DFT results

With HSE06+D3, we obtain for C2N2S (space group Cmce) a calculated band gap of 5.20 eV.

Calculations on Ba2Si3O8 (space group P2_1) (+1.5% equibiaxial strain in (001)) with PBEsol+D3(BJ) (remark: doubtful) yield a hole mass (harmonic mean over directions) of 4.164 m_e.

With DFT-HSE06, we obtain for TaPt (space group Pmma) a volume of 16.1 Å³/atom.

With DFT (LDA), we obtain for Sc2AlBN4 (space group Pm) (fixed Ga2AlBN4 cell) a hole mass (harmonic mean over directions) of 0.903 m_e.

With MACE-MPA-0 (machine-learned potential), we obtain for InBi (space group P4/nmm) (+3% equibiaxial strain in (100)) (remark: without LO-TO splitting) a highest zone-center phonon of 113 cm-1.

With PET-OMat-S (machine-learned potential), we obtain for VMoFe2As4 (space group Pm) a formation energy of -0.23 eV/atom.

Calculations on NiCo6Ge (space group P-6m2) with PBEsol+SOC yield a density of states within about 0.2 eV of the Fermi level of 1.185 states/eV per atom, a largest spin moment on one atom of 1.438 μB and a largest orbital moment on one atom, in size of 0.072 μB.

With MACE-MPA-0 (machine-learned potential), we obtain for TaCu5 (space group P-62m) a lowest optical phonon at the zone centre (negative if imaginary) of 90.80 cm⁻¹.

With DFT-PBEsol, we obtain for Co3Ag2Cu2 (space group C2/m) a magnetic moment of 0.68 μB/atom.

Calculations on ordered In0.125Ga0.375Al0.5As (space group R3m) with MACE-MPA-0+D3(BJ) (machine-learned potential) yield a bulk modulus of 78 GPa.

Calculations on Nb2MnFeIr2Al2 (space group P-4m2) (+0.75% equibiaxial strain in (001)) with MS1 yield a volume of 14.2 Å³/atom.

With DFT-PBEsol, we obtain for Ag2Cu2Zn (space group R-3m) a volume of 14.1 Å³/atom.

With HSE12s, we obtain for MnFe4Pt3Pd4 (space group Pmmm) (+1.5% [100]/[010] shear strain) (remark: not the ground state) a magnetic moment of 1.70 μB/atom.

With PBEsol+DMFT, we obtain for NiBeZn2S4 (space group I-42m) a largest lasting moment of a d shell in the paramagnet of 1.894 μB and a largest instantaneous moment of a d shell of 1.934 μB.

Calculations on Mo3Ru3AgAl (space group Pmm2) (+1.5% shear strain between [010] and [001]) with DFT-PBEsol yield a density of states within about 0.2 eV of the Fermi level of 0.955 states/eV per atom, an energy relative to the unstrained cell of 0.497 meV/atom and a shear stress of 0.730 GPa.

Calculations on Cd2BiPO6 (space group Cmc2_1) with SevenNet-0+D3(BJ) (machine-learned potential) yield a formation energy of -1.71 eV/atom.

Calculations on CrInTe4 (space group P2/m) (uniaxial strain ε = -1.5% along [010]) with DFT-r2SCAN yield a magnetic moment of 0.00 μB/atom.

Calculations on CaHF (space group P4_222) with DFT-r2SCAN yield an onset of strong absorption (10 per μm) of 4.257 eV, a reflectance at 589 nm of 7.029 %, a refractive index at 589 nm of 1.722, an extinction coefficient at 589 nm of 0.000, a refractive index at 193 nm of 2.084 and an extinction coefficient at 193 nm of 0.650.

Calculations on Hf4Zr2FeAs2 (space group Amm2) with DFT-HSE06 yield a density of states within about 0.2 eV of the Fermi level of 0.485 states/eV per atom.

Calculations on YZrNO2 (space group I2_12_12_1) (pressurized to 12 GPa) with DFT-PBEsol yield a hole mass (harmonic mean over directions) of 1.051 m_e.

Calculations on CsNa2P (space group R3m) with DFT-HSE06 yield a density of 2.497 g/cm³, a mean distance to the nearest neighbour of 3.041 Å, a lattice constant a of 4.986 Å, a lattice constant c of 19.45 Å and a mean distance from the P site to its 6 nearest neighbours of 2.923 Å.

Calculations on Cs2Lu2Bi2S (space group I4/mmm) (+0.8% uniaxial strain along [100]) with BLYP yield a calculated band gap of 0.00 eV.

Calculations on SrAg3Al2 (space group P6/mmm) with MACE-MPA-0 (machine-learned potential) yield an elastic constant C44 of 32.17 GPa, a Poisson's ratio (Hill average) of 0.298, a longitudinal speed of sound in a polycrystal of 3.835 km/s, a transverse speed of sound in a polycrystal of 2.058 km/s and an elastic Debye temperature of 246.3 K.

With DFT-HSE06, we obtain for ordered Ba0.5Sr0.5IrRh2In4 (space group P2/m) a density of states within about 0.4 eV of the Fermi level of 0.401 states/eV per atom.

With MACE-MPA-0 (machine-learned potential), we obtain for ZrNbSi2 (space group P-6m2) (pressurized to 5 GPa) a volume of 17.3 Å³/atom.

With HSE06+D3(BJ), we obtain for VReSe4 (space group Cm) (pressurized to 2 GPa) a density of states within about 0.2 eV of the Fermi level of 0.176 states/eV per atom.

Experimentally, YAlO3 (P63/mmc) has a volume of 12.34 Å³/atom (diffraction). With DFT-r2SCAN, we obtain for YAlO3 (space group R-3c) a volume of 10.1 Å³/atom.

With DFT-HSE06, we obtain for Zr27O49 (space group P3m1) (+1.6% equibiaxial strain in (11-20)) a calculated band gap of 0.25 eV.

With optB88-vdW, we obtain for MoFe5 (space group P-62m) a magnetic moment of 0.09 μB/atom.

Calculations on Sn3GeS4 (space group R3m) with DFT-PBEsol (remark: without LO-TO splitting) yield a highest zone-center phonon of 214 cm-1.

With DFT-r2SCAN, we obtain for ordered TiSi0.5Ge0.5 (space group Pmmm) (+1.5% [001]/[100] shear strain) a mean distance to the nearest neighbour of 2.622 Å, a shortest distance from Si to its first shell of neighbours of 2.622 Å and a longest distance from Si to its first shell of neighbours of 2.914 Å.

Calculations on Ag2Cu5 (space group C2/c) with EAM (force field) (remark: without LO-TO splitting) yield a highest zone-center phonon of 223 cm-1.